DFT results

With MVS, we obtain for C<sub>20</sub>H<sub>17</sub>ClN<sub>2</sub>O<sub>4</sub> (P1) (external pressure of 4.5 GPa) (remark: doubtful) an electron band mass of 4.95 m₀.

With SevenNet-l3i5 (machine-learned potential), we obtain for Nb<sub>3</sub>Si<sub>5</sub>C<sub>8</sub> (P3m1) a C44 of 48.70 GPa, an isotropic Poisson ratio (VRH) of 0.326, a polycrystalline longitudinal elastic wave velocity v<sub>l</sub> of 8.106 km s⁻¹, a v<sub>t</sub> (polycrystal) of 4.122 km s⁻¹ and a Debye temperature derived from elastic moduli of 603.1 K.

With MS0, we obtain for Sb<sub>4</sub>MnSe<sub>8</sub> (R-3m) (under biaxial strain of +1.6% in the (0001) plane) an electronic density of states near the Fermi level (within about 0.4 eV) of 0.387 states/eV per atom, a spin polarisation of the electronic states near the Fermi level of 11.54 % and a largest on-site spin moment of 4.117 μB.

Calculations on Mg<sub>8</sub>SnSi<sub>3</sub>O<sub>16</sub> (Pm) with DD-r²SCANH yield a strong optical absorption onset E<sub>onset</sub> at 10 μm⁻¹ of 7.584 eV, a reflectivity at 589 nm of 5.059 %, a n at 589 nm of 1.580, an extinction coefficient at 589 nm of 0.000, a n at 193 nm of 1.715 and an extinction coefficient at 193 nm of 0.000.

Calculations on Fe6AlGaSi4 (P6/mmm) with rVV10 yield a volume per atom of 13.7 Å³ per atom.

Calculations on CoPt<sub>3</sub>Al<sub>2</sub> (P4mm) (lattice fixed to that of CoNi<sub>3</sub>Al<sub>2</sub>) with optB88-vdW (remark: doubtful) yield a spin polarisation of the electronic states near the Fermi level of -21.72 % and a largest on-site spin moment of 0.497 μB.

Calculations on WMo<sub>2</sub>Ru<sub>3</sub> (P-6m2) with RPA@r²SCAN yield a formation energy per atom of 0.09 eV atom⁻¹.

With LDA, we obtain for Ni<sub>2</sub>Ga<sub>2</sub>Se<sub>5</sub> (P-3m1) a C33 of 60.29 GPa, a C44 of 13.36 GPa and an isotropic Poisson ratio (VRH) of 0.286.

Calculations on GaAl<sub>3</sub>P<sub>4</sub> (Pmm2) with SevenNet-0+D3(BJ) (machine-learned potential) yield a volume per atom of 20.2 Å³ per atom.

Calculations on SnSiC<sub>2</sub> (R3m) (lattice fixed to that of GeSiC<sub>2</sub>) with r²SCAN+rVV10 yield a frequency of the lowest Γ-point optical mode (negative values denote imaginary frequencies) of -58.51 1/cm.

Calculations on D022 VAl<sub>3</sub> (I4/mmm) with RPA@PBEsol (remark: doubtful: it includes the strain energy of another functional's geometry) yield a formation energy per atom of -0.30 eV atom⁻¹. In the lab, VAl3 (I4/mmm) shows a formation enthalpy of -111 kJ/mol (at 298 K, by calorimetry).

Calculations on IrAgZnGa (F-43m) with PBEsol (remark: without LO-TO splitting) yield a maximum zone-center phonon frequency (no LO-TO splitting) of 178 1/cm.

Calculations on Li2CdIn (F-43m) with LDA yield a volume per atom of 17.4 Å³ per atom.

With PBEsol, we obtain for IrSe<sub>2</sub> (P4<sub>2</sub>/mnm) a calculated E<sub>gap</sub> of 0.00 eV. As measured, IrSe2 (Pnma) has a band gap of 1.0 eV (powder, 300 K, optical absorption).

Calculations on Hf3NbSe8 (P-6m2) (on the lattice of Mo3NbSe8) with r²SCAN+D3(BJ) yield an avg. NN distance r<sub>NN</sub> of 2.592 Å and a mean Hf-site bond distance (CN = 6) of 2.600 Å.

Calculations on Nb<sub>6</sub>Ni<sub>7</sub> μ phase with PBEsol yield a volume per atom of 13.4 Å³ per atom.

Calculations on CoRuNiSi<sub>6</sub> (P3m1) with PBEsol yield an electronic density of states near the Fermi level (within about 0.2 eV) of 0.347 states/eV per atom.

With r²SCAN+rVV10, we obtain for Ge<sub>4</sub>SSe<sub>3</sub> (Pm) (uniaxial strain ∥ [010]: -2%) a longest Se–X distance (X = first-shell neighbor) of 2.576 Å and a ⟨ε<sub>⊥</sub>⟩ of 1.055 %.

Calculations on CoPtCu2Al4 (P4mm) with SevenNet-0 (machine-learned potential) yield a Voigt–Reuss–Hill shear modulus of 18.39 GPa, a VRH-averaged elastic modulus E of 52.81 GPa, a C11 of 149.7 GPa, a C12 of 140.0 GPa, a C13 of 131.6 GPa and a C33 of 140.9 GPa.

With PET-OMAD-S (machine-learned potential), we obtain for HfCuSiAs (P4/nmm) a volume per atom of 15.5 Å³ per atom.

With PBEsol, we obtain for NiAg8 (I4/mmm) an incompressibility of 126 GPa.

With HSE06, we obtain for Ta<sub>2</sub>Pt<sub>2</sub>SiGe (Pm) a formation energy per atom of -0.56 eV atom⁻¹.

Calculations on ZrIrGa<sub>5</sub> (P4/mmm) with mBEEF yield a volume per atom of 16.8 Å³ per atom.

With HSE06, we obtain for Fe3CoNi12 (P4/mmm) a total magnetic moment per atom of 1.38 μB/atom.

Calculations on As<sub>2</sub>OS<sub>2</sub> (C2/m) with OFR2 yield an electron band mass of 0.48 m₀.

With PBEsol, we obtain for Nb<sub>4</sub>AlC<sub>2</sub> (R-3m) a frequency of the lowest Γ-point optical mode (negative values denote imaginary frequencies) of 69.97 1/cm.

With rVV10, we obtain for C3H5NS2 (P-1) (at 3 GPa) a harmonic average of the effective mass of holes over crystal directions of 1.027 m₀.

With SOGGA11, we obtain for TaCoNi2Si5 (Imm2) a volume per atom of 14.4 Å³ per atom.

With r2SCAN, we obtain for MgTaPtAu (I-4m2) (remark: doubtful) a ΔE vs. P4mm order of 10.20 meV per atom.

With r2SCAN, we obtain for Ti<sub>4</sub>CrN<sub>4</sub> (I4/m) ((001) in-plane biaxial strain of +3.6%, no out-of-plane cell relaxation) a calculated E<sub>gap</sub> of 0.00 eV.

With HISS, we obtain for Y<sub>3</sub>Cu<sub>4</sub>Ge<sub>4</sub> (Immm) a calculated E<sub>gap</sub> of 0.00 eV.

Calculations on MnFe2Si (P42/mmc) with r2SCAN yield a total magnetic moment per atom of 0.76 μB/atom. As measured, MnFe2Si (L2_1, Fm-3m) has a saturation moment per atom of 0.6 μB (5 K, bulk, prepared at 900 C).